First-principles data

CCu2N2 in I4/mmm (-2.25% equibiaxial strain in (100)) was studied in PBEsol, where its lowest ω_opt(Γ) (< 0 if imaginary) equals 59.05 1/cm.
GaIn2Sb3 in P3m1 was studied in PBE+SOC (remark: doubtful), where its DOS near E_F (about ±0.2 eV) equals 0.029 states/eV per atom.
AlCu2InO4 in C2/m was studied in PBEsol, where its electron effective mass m* equals 0.52 m0.
InN3Sc2 in C2/m was studied in LDA, where its minimum first-shell distance around Sc equals 2.155 angstrom and its distance from Sc to its farthest first-shell neighbor equals 2.270 angstrom.
Within PBE, O6ScSr2Ta in Pmm2 is found to have a formation energy from the elements of -3.15 eV atom⁻¹.
Co in Fm-3m was studied in PBE, where its V/N equals 11.0 Å^3/atom. In the lab, Co (Fm-3m) shows a volume of 11.17 Å³/atom (diffraction).
Within MACE-MPA-0 (machine-learned potential), AuTlTe2 in I-4m2 (-2.25% biaxial strain in the (001) plane) is found to have a total energy per atom referenced to zero strain of 0.680 meV/atom and a mean biaxial stress (tension positive) of -0.128 GPa.
Within revTPSS, MnSn2 in I4/mcm is found to have a magnetic moment of 0.72 Bohr magnetons per atom.
Within PBE, NbMoCo6 in P-6m2 (-3.6% uniaxial strain along [11-20]) is found to have a unit cell dimension a of 5.135 angstrom, a length of lattice vector c of 4.146 angstrom, a density of 9.760 g cm⁻³, a mean distance to the closest neighbouring atom of 2.430 angstrom, a minimum first-shell distance around Nb of 2.474 angstrom and a distance from Nb to its farthest first-shell neighbor of 2.589 angstrom.
Within EAM (force field), L10 FeNi (Cmmm starting structure) is found to have a V/N of 10.3 Å^3/atom. Experiment gives FeNi (P4/mmm) a volume of 11.49 Å³/atom (diffraction).
Ag4Co2O5Rb2 in P2_1/c was studied in PBE+U, where its unit cell dimension a equals 7.838 angstrom, its unit-cell parameter b equals 6.780 angstrom, its length of lattice vector c equals 12.59 angstrom and its angle between the a and c axes of the conventional cell equals 121.1 deg.
Al3B5N8 in Pmm2 was studied in PBE0@PBE, where its calculated min. direct gap equals 5.013 eV.
Within LDA, PtW2 in Fm-3m is found to have a DOS near E_F (about ±0.2 eV) of 1.079 states/eV per atom and a ⟨v_F⟩ of 4.769 10⁵ m/s.
Within PBE, O6Pb2SnTi in P4mm is found to have a V/N of 14.7 Å^3/atom.
Within optB88-vdW, Janus SSeSn in P3m1 is found to have a calculated min. direct gap of 0.701 eV.
Within MACE-MPA-0 (machine-learned potential), PtIr3GeSi3 in Pm is found to have a lowest ω_opt(Γ) (< 0 if imaginary) of 60.51 1/cm.
CPbSnTi in P3m1 was studied in LDA, where its calculated energy band gap equals 0.00 eV.
Within PBE, LiNbO3-type MgO3Si is found to have a unit cell dimension a of 4.877 angstrom, a length of lattice vector c of 12.57 angstrom, a density of 3.863 g cm⁻³, a mean distance to the closest neighbouring atom of 1.820 angstrom, a minimum first-shell distance around Mg of 2.015 angstrom and a distance from Mg to its farthest first-shell neighbor of 2.138 angstrom. In experiments on MgO3Si (phase not stated), the density is 3.192 g/cm³ (298 K).
C2SiTi3 in P6_3/mmc (+1.6% equibiaxial strain in (0001)) was studied in PBEsol, where its strain perpendicular to the (0001) plane equals -0.917 %.
NiSe2 in Pa-3 (-1.5% equibiaxial strain in (111)) was studied in PET-OMat-S (machine-learned potential), where its total energy per atom referenced to zero strain equals 3.181 meV/atom and its mean biaxial stress (tension positive) equals -1.976 GPa.
Within BLYP, Al4C4Zr in P-3m1 (uniaxially strained by -3% along [1-100]) is found to have a DOS near E_F (about ±0.4 eV) of 0.116 states/eV per atom.
LiNaNbO2 in P3m1 (external pressure of 7.5 GPa) was studied in MACE-MPA-0 (machine-learned potential), where its V/N equals 12.2 Å^3/atom.
Within PET-OMat-S (machine-learned potential), Ga2InN3 in I-4m2 (uniaxially strained by -2% along [001]) is found to have a total energy per atom referenced to zero strain of 2.192 meV/atom and a uniaxial stress (tension positive) of -2.609 GPa.
Within PBE, BiNaO8V4 in R3m (remark: doubtful) is found to have a density of 5.886 g cm⁻³, a mean distance to the closest neighbouring atom of 1.982 angstrom, a unit cell dimension a of 5.759 angstrom, a length of lattice vector c of 16.61 angstrom and an average distance from the V site to the atoms in its nearest-neighbour shell of 2.004 angstrom.
FeMgO2 in R-3m was studied in WC, where its magnetic moment equals 1.00 Bohr magnetons per atom.
Within WC, RbAlO2 in Fd-3m is found to have a calculated min. direct gap of 3.365 eV.
Ge2Ni3Pt2Si3 in P3m1 was studied in PBEsol, where its unit cell dimension a equals 3.659 angstrom, its length of lattice vector c equals 12.95 angstrom, its density equals 8.800 g cm⁻³ and its mean distance to the closest neighbouring atom equals 2.386 angstrom.
Within PBE, HfSnC2 in Cm is found to have a V/N of 16.2 Å^3/atom.
Within PBE, Al2Ge2LaNa in Pmm2 is found to have a DOS near E_F (about ±0.2 eV) of 0.371 states/eV per atom.
dolomite (C2CaMgO6) was studied in PBEsol, where its V/N equals 10.6 Å^3/atom. When it is measured, the volume is 10.69 Å³/atom (diffraction).
Within PBEsol+U, MgO10Sn4Zn in Amm2 is found to have a calculated min. direct gap of 1.561 eV.
Within PET-MAD-S 1.6+D3(BJ) (machine-learned potential), Bi3Ca2Mg4P in Cm is found to have a VRH shear modulus G of 26.46 GPa and an aggregate Young's modulus Y (VRH) of 64.99 GPa.